Computed values

Task: estimate the DFT (PBEsol) result for CsCl-type AlNi.
Answer: V/N 12 Å3/atom
In the lab, it shows a volume of 11.96 Å³/atom (diffraction).

Q: What does PBE+rVV10L give for 4H-Ag (under 5 GPa)?
A: The V/N is 17 Å3/atom.
Measurements on Ag (P63/mmc) at ambient pressure find a volume of 18.04 Å³/atom (diffraction).

Task: estimate the PET-OMat-S (machine-learned potential) result for HgNa2O2 in I4/mmm, #139 (biaxial ε_∥ = -3%, (001) plane).
Answer: V/N 15 Å3/atom
In the lab, unstrained HgNa2O2 (I4/mmm) shows a volume of 15.49 Å³/atom (diffraction).

Q: What does DFT-LDA give for Bi2LuO4Cl in P4/mmm, #123?
A: The V/N is 15 Å3/atom.
When Bi2LuO4Cl (P4/mmm) is measured, the volume is 16.18 Å³/atom (diffraction).

Q: What does DFT (PBEsol) give for RuO2 in P4_2/mnm, #136?
A: The V/N is 10 Å3/atom.
As measured, it has a volume of 10.46 Å³/atom (diffraction).

Q: What does DFT (PBEsol) give for Ti2MoCN2 in I4mm?
A: The V/N is 10 Å3/atom.

Q: What does EAM (force field) give for Cu in Fm-3m, #225 (biaxial ε_∥ = -1.6%, (001) plane)?
A: The V/N is 12 Å3/atom.
Measurements on unstrained Cu (Fm-3m) find a volume of 11.83 Å³/atom (diffraction).

Task: estimate the PET-MAD-S 1.6 (machine-learned potential) result for AlBP2 in R3m, #160 (uniaxial [0001] strain of +1.6%).
Answer: V/N 16 Å3/atom